Sr6GeO8 (Fm-3m) was studied in vdW-DF, where its effective mass of electrons equals 0.43 m0.
K2ThCu2S4 (C2/m) (+1% biaxial strain in the (100) plane) was studied in PET-OMat-S (machine-learned potential), where its volume per atom equals 23.8 A^3/atom.
Within PET-OMAD-S (machine-learned potential), Ir2Rh2Cu (Cm) is found to have a frequency of the lowest Γ-point optical mode (negative values denote imaginary frequencies) of 148.5 cm^-1.
chalcostibite CuSbS2 (at 6 GPa) was studied in DFT (r2SCAN), where its frequency of the lowest Γ-point optical mode (negative values denote imaginary frequencies) equals 27.78 cm^-1, its average lattice thermal conductivity at 300 K equals 4.399 W/(m K) and its average lattice thermal conductivity of the isotopically pure crystal at 300 K equals 4.418 W/(m K). Experiment gives CuSbS2 (Pnma) at ambient pressure a thermal conductivity of 1.5 W/(m K) (300 K).
Within DFT (r2SCAN), Sc4HfTiIn6 (I4/mmm) (+2.25% biaxial strain in the (001) plane, other dimensions held) is found to have an average nearest-neighbor distance of 3.140 Å, a minimum distance from Hf to its nearest neighbors of 3.106 Å and a longest Hf bond length in the first coordination shell of 3.204 Å.
HgZn4Se2Te3 (R3m) was studied in hybrid DFT (HSE06), where its computed Eg (direct) equals 0.646 eV.
Within PET-OMat-S (machine-learned potential), Cu10InSn (C2/m) is found to have a volume per atom of 13.5 A^3/atom.
Within hybrid DFT (HSE06), CsKH2I4 (I422) (at 1.5 GPa) is found to have a unit cell dimension a of 8.053 Å, a c of 8.748 Å, a density of 3.991 g cm⁻³, an average nearest-neighbor distance of 2.349 Å, a minimum distance from H to its nearest neighbors of 1.894 Å and a longest H bond length in the first coordination shell of 1.894 Å.
InGaNAs (R3m) was studied in DFT (LDA), where its ΔHf equals -0.03 eV atom⁻¹.
monoclinic AlNbO4 was studied in DFT-PBEsol, where its volume per atom equals 11.8 A^3/atom.
Within hybrid DFT (HSE06), RuGa2Al6 (P-62m) (remark: without LO-TO splitting) is found to have a highest phonon wavenumber at q = 0 (without LO–TO splitting) of 337 cm^-1.
Within DFT (r2SCAN), Li3NbS3Te (R3m) (-1% biaxial strain in the (0001) plane) (remark: without LO-TO splitting) is found to have a highest phonon wavenumber at q = 0 (without LO–TO splitting) of 478 cm^-1.
MgAgZn (I4mm) (on the lattice of MgRhZn) was studied in hybrid DFT (HSE06), where its computed band gap equals 0.00 eV.
Within DFT (LDA), ordered Ga0.25Al0.75As (P-3m1) is found to have a volume per atom of 18.1 A^3/atom.
SnPbCl4 (P-1) was studied in DFT-PBEsol, where its ε∞ (isotropic average) equals 4.655 and its long-wavelength refractive index n∞ averaged over polarisation directions equals 2.158.
Within M06-SX, WHfSe3Te (P3m1) is found to have a computed band gap of 0.00 eV.
Within DFT (r2SCAN), Be4Zn2S3Se3 (P3m1) is found to have a density of 3.937 g cm⁻³, an average nearest-neighbor distance of 2.200 Å, a unit cell dimension a of 3.660 Å, a c of 18.18 Å and an avg. NN distance at the Be site (4 neighbors) of 2.213 Å.
Within HSE06+D3, TiW2O8 (P-3m1) (on the lattice of HfW2O8) is found to have a computed band gap of 3.85 eV.
Within DFT-PBEsol, MgHfIrAl (F-43m) is found to have an incompressibility of 157 GPa.
TiIrRhGa (F-43m) was studied in DFT (LDA), where its ΔHf equals -0.81 eV atom⁻¹.
Within r2SCAN+D3(BJ)-ATM, beta-Ge3N4 (P6_3/m) (at 10 GPa) is found to have a frequency of the lowest Γ-point optical mode (negative values denote imaginary frequencies) of 110.4 cm^-1, an ε∞ (isotropic average) of 4.611, a long-wavelength refractive index n∞ averaged over polarisation directions of 2.147 and a birefringence (ne − no) of 0.034. Experimentally, Ge3N4 (Fd-3m) at ambient pressure has a refractive index of 2.4 (Brillouin scattering combined with laser ultrasonics).
Within r2SCAN+rVV10, TiRuNiAl (F-43m) (remark: doubtful: it includes the strain energy of another functional's geometry) is found to have a ΔHf of -0.73 eV atom⁻¹.
La2RhCuC (P4/mmm) (on the lattice of La2RhAuC) was studied in HSE12+SOC, where its N(E) within ~0.2 eV of EF equals 0.316 states/eV per atom.
Within DFT (r2SCAN), ScGaAlN3 (I4mm) (at 10 GPa) is found to have a unit cell dimension a of 3.014 Å, a c of 12.49 Å, a density of 5.377 g cm⁻³, an average nearest-neighbor distance of 2.010 Å, a minimum distance from Al to its nearest neighbors of 1.958 Å and a longest Al bond length in the first coordination shell of 2.131 Å.
NaRa2O6Cl (Fm-3m) was studied in DFT-PBEsol (remark: without LO-TO splitting), where its highest phonon wavenumber at q = 0 (without LO–TO splitting) equals 619 cm^-1.
Within DFT-PBEsol, BaScAs (P4/nmm) is found to have a N(E) within ~0.4 eV of EF of 1.081 states/eV per atom.
Ti6C (Cmmm) was studied in hybrid DFT (HSE06), where its ΔHf equals -0.26 eV atom⁻¹.
Rh2CuSn (P4/mmm) was studied in DFT-PBEsol, where its volume per atom equals 14.5 A^3/atom. Experiment gives Rh2CuSn (Fm-3m) a volume of 14.51 Å³/atom (diffraction).
Within DSH, NaLiSeO4 (F-43m) is found to have a computed band gap of 8.56 eV.
TiCoSi (P6_3mc) was studied in PET-OMat-S (machine-learned potential) (remark: without LO-TO splitting), where its highest phonon wavenumber at q = 0 (without LO–TO splitting) equals 378 cm^-1.
Within DD-r2SCANH, SrSc2TiO6 (P-3m1) is found to have a computed band gap of 3.82 eV.
ordered ScAl0.5Ga0.5 (Fm-3m) was studied in hybrid DFT (HSE06), where its ΔHf equals -0.55 eV atom⁻¹.